Simulation summary

Q: What does PET-OMat-S (machine-learned potential) give for ruthenium cobalt nickel silicide (RuCoNi2Si8) [#10] (+1.2% biaxial strain in the (001) plane)?
A: The energy relative to the unstrained cell is 2.727 meV/atom and the mean in-plane stress, positive in tension is 2.655 GPa.

Task: estimate the HSE06@PBE result for indium gallium aluminum oxide (InGaAl2O6) [#146].
Answer: calculated band gap 4.61 eV

Task: estimate the DFT-PBEsol result for Co3Cu4Al5 intermetallic [#35].
Answer: volume 12.8 Å³/atom

Task: estimate the DFT-PBE result for CsCl-type VMn.
Answer: density of states within about 0.2 eV of the Fermi level 0.359 states/eV per atom, mean Fermi velocity 5.097 10⁵ m/s, shear modulus (Hill average) 121.7 GPa, Young's modulus (Hill average) 312.8 GPa, elastic constant C11 491.3 GPa and elastic constant C12 119.1 GPa

Q: What does PBE+D3(BJ) give for AlIn2GaO6 [R3] (-3% biaxial strain in the (0001) plane)?
A: The calculated band gap is 2.25 eV.

Task: estimate the DFT-HSE06 result for K2NiF4-type dipotassium manganese tetrafluoride (+1% biaxial strain in the (001) plane).
Answer: calculated band gap 4.71 eV

Task: estimate the MACE-MPA-0 (machine-learned potential) result for SiSn [#156] (+3% biaxial strain in the (0001) plane).
Answer: volume 28.4 Å³/atom

Q: What does LAK give for tin germanide (SnGe) [#216]?
A: The volume is 30.7 Å³/atom.

Q: What does PBE+D3(BJ) give for InGaS2 [R3m]?
A: The hole mass (harmonic mean over directions) is 0.300 m_e, the shear modulus (Hill average) is 18.80 GPa, the Young's modulus (Hill average) is 47.18 GPa, the elastic constant C11 is 89.88 GPa and the elastic constant C12 is 25.70 GPa.

Q: What does PET-OMat-S (machine-learned potential) give for yttrium manganese aluminum oxide (Y2MnAlO6) [#123]?
A: The volume is 10.8 Å³/atom.

Task: estimate the SevenNet-0 (machine-learned potential) result for SnSi3O8 [#5].
Answer: bulk modulus 12 GPa

Task: estimate the DFT (LDA) result for FeCr2O4 [Fd-3m].
Answer: magnetic moment 0.28 μB/atom
Experimentally, it has a saturation moment per atom of 0.1143 μB (powder).

Task: estimate the MACE-MPA-0 (machine-learned potential) result for RbLaSn2O6 [P4/mmm].
Answer: formation energy -2.25 eV/atom

Task: estimate the DFT-PBEsol result for TiV2 intermetallic [#227].
Answer: density of states within about 0.2 eV of the Fermi level 2.585 states/eV per atom

Q: What does DFT-PBE give for FeSi-type ruthenium monosilicide (+0.75% uniaxial strain along [001])?
A: The energy relative to the unstrained cell is 0.348 meV/atom and the uniaxial stress, positive in tension is 1.265 GPa.

Q: What does DFT-PBEsol give for zirconium tungsten nitride (ZrWN2) [#187]?
A: The density of states within about 0.2 eV of the Fermi level is 0.209 states/eV per atom and the mean Fermi velocity is 2.838 10⁵ m/s.